Simulation summary

- AlB$_3$N$_4$ (space group C2/m), at 4 GPa: r2SCAN+D3(BJ) atomic volume 9 Å^3/atom
- Al2O3 (space group P-4m2): HSEsol calculated electronic band gap 1.6 eV; vs observed: Al2O3 (phase not stated): band gap = 8.85 eV (perpendicular orientation)
- PbZn$_4$Se$_5$ (space group I4/mmm), at the lattice parameters of PbSn$_4$Se$_5$: PBEsol average nearest-neighbor distance ⟨d$_{NN}$⟩ 2.579 Å, mean distance between the zinc site and the 6 closest atoms 2.934 Å
- SrCu$_2$O$_2$ (space group I4$_1$/amd), biaxially strained by -1% in the (110) plane: r²SCAN atomic volume 15 Å^3/atom
- LaBiTi$_2$O$_6$ (space group R32): MACE-MPA-0 (machine-learned potential) lowest zone-center optical phonon frequency (negative if imaginary) -94.41 cm⁻¹
- GeSi$_2$O$_6$ (space group C2), (100) plane strained biaxially by +1.5%, remaining dimensions unchanged: PBE average nearest-neighbor distance ⟨d$_{NN}$⟩ 1.657 Å, shortest O–neighbor distance in the first coordination shell 1.639 Å
- NaCu$_4$Se$_3$ (space group P4/mmm): PET-OMAD-S (machine-learned potential) E$_f$ -0.3 eV per atom
- Zn$_2$ZrTiO$_6$ (space group R3): PW91 (remark: doubtful: it includes the strain energy of another functional's geometry) E$_f$ -2.5 eV per atom
- CsPbBr$_3$ (space group Amm2), uniaxially strained by +1.2% along [010]: PBEsol a 5.938 Å, lattice constant b 11.61 Å, length of lattice vector c 11.46 Å, volumetric mass density 4.873 g/cm3, average nearest-neighbor distance ⟨d$_{NN}$⟩ 3.109 Å, shortest Br–neighbor distance in the first coordination shell 2.958 Å; vs observed: unstrained CsPbBr3 (orthorhombic, Pnma): density = 4.87 g/cm³ (300 K)
- Hg2SeTe (space group R3m): r²SCAN volumetric mass density 7.762 g/cm3, average nearest-neighbor distance ⟨d$_{NN}$⟩ 2.719 Å, a 4.516 Å, length of lattice vector c 22.09 Å, mean distance between the mercury site and the 4 closest atoms 2.765 Å
- Ti (space group P6/mmm): PET-OMat-S (machine-learned potential) atomic volume 17 Å^3/atom; vs observed: Ti (P63/mmc): volume = 17.66 Å³/atom (diffraction)
- ilmenite-type ZnSiO3 (space group R-3): rigid-ion Morse (force field) Hill shear modulus 80.98 GPa, aggregate Young's modulus Y (VRH) 213.9 GPa, C11 378.8 GPa, C12 166.0 GPa, C13 83.58 GPa, C33 376.8 GPa
- BiAs (space group R3m), at the lattice parameters of BiSb: PET-OMat-S (machine-learned potential) (remark: without LO-TO splitting) highest phonon wavenumber at q = 0 (without LO–TO splitting) 150 cm⁻¹
- VGe$_2$Sb (space group R3m): r2SCAN+rVV10 density of states N(E) averaged over approximately E$_F$ ± 0.2 eV 0.753 states/eV per atom, average Fermi velocity 2.537 10⁵ m/s
- InSb3Te6, sheet: PBEsol a 4.242 Å, lattice constant b 7.292 Å, average nearest-neighbor distance ⟨d$_{NN}$⟩ 2.972 Å, thickness between the outermost atoms 7.295 Å
- CoPSe$_3$ (space group R$\bar{3}$): r2SCAN+rVV10 density of states N(E) averaged over approximately E$_F$ ± 0.2 eV 0.361 states/eV per atom
- La$_2$TiNiO$_6$ (space group Fm$\bar{3}$m): r²SCAN largest on-site spin moment 1.629 μ_B; vs observed: La2TiNiO6 (P21/c): ordered moment = 2.05 μB (for Ni, 1.5 K, neutron powder diffraction)
- Fe$_6$CoNi (space group Amm2): EAM (force field) bulk modulus K 168 GPa
- Hf2Ti2CN3 (space group R-3m): SevenNet-l3i5 (machine-learned potential) bulk modulus K 255 GPa
- CoNi$_3$ (space group Cmmm), (001) plane strained biaxially by +2%, remaining dimensions unchanged: MACE-MPA-0 (machine-learned potential) total energy per atom referenced to zero strain 13.09 meV atom⁻¹, mean biaxial stress (tension positive) 9.054 GPa
- defect chalcopyrite CdIn2Te4 (space group I-4): PBE+D3(BJ) atomic volume 35 Å^3/atom; vs observed: volume = 34.10 Å³/atom (diffraction)
- WTiNb2O8 (space group Pm, monoclinic), +1% uniaxial strain along [001]: WC density of states N(E) averaged over approximately E$_F$ ± 0.4 eV 0.468 states/eV per atom
- YLu$_3$Ni$_4$Sb$_4$ (space group P$\bar{4}$3m), at 12 GPa: HSEsol calculated electronic band gap 0.4 eV
- parkerite-type Pd$_3$Bi$_2$Se$_2$, (100) plane strained biaxially by +2%, remaining dimensions unchanged: PET-OMat-S (machine-learned potential) total energy per atom referenced to zero strain 5.760 meV atom⁻¹, mean biaxial stress (tension positive) 1.903 GPa
- BaPbZr$_2$O$_6$ (space group Cmmm): MACE-MPA-0 (machine-learned potential) Debye temperature from elastic constants 452.8 K
- MgZnTe2 (space group P-4m2): GW (G0W0 from PBE) calculated electronic band gap 2.6 eV
- ordered ZnS$_{0.5}$Te$_{0.5}$ (space group R3m), (0001) plane strained biaxially by +1.6%, remaining dimensions unchanged: PBEsol (remark: without LO-TO splitting) highest phonon wavenumber at q = 0 (without LO–TO splitting) 289 cm⁻¹
- Bi$_5$Sb$_3$Te$_{12}$ (space group Pm): r²SCAN electron band mass 0.28 m0
- CuAuO$_2$ (space group R$\bar{3}$m): SevenNet-0 (machine-learned potential) atomic volume 14 Å^3/atom
- YScAl$_2$N$_4$ (space group Pmm2), (100) plane strained biaxially by -2.25%, remaining dimensions unchanged: PBE0 calculated lowest direct band-gap energy E$_{dir}$ 2.794 eV
- In$_5$Ga$_3$Te$_3$Se$_5$ (space group Cm), uniaxially strained by -2% along [010]: LDA calculated lowest direct band-gap energy E$_{dir}$ 0.227 eV
- wurtzite CdTe: LAK C33 69.92 GPa, C44 11.91 GPa, ν$_{VRH}$ 0.326, polycrystalline P-wave velocity 3.246 km s⁻¹, S-wave velocity of the polycrystalline material 1.651 km s⁻¹, Debye temperature from elastic constants 164.4 K; vs observed: CdTe (F-43m): Debye temperature = 161 K (calorimetric, low-temperature heat capacity); CdTe (zincblende, F-43m): Poisson's ratio = 0.41, longitudinal speed of sound = 3.4 km/s (300 K), transverse speed of sound = 1.7 km/s (300 K)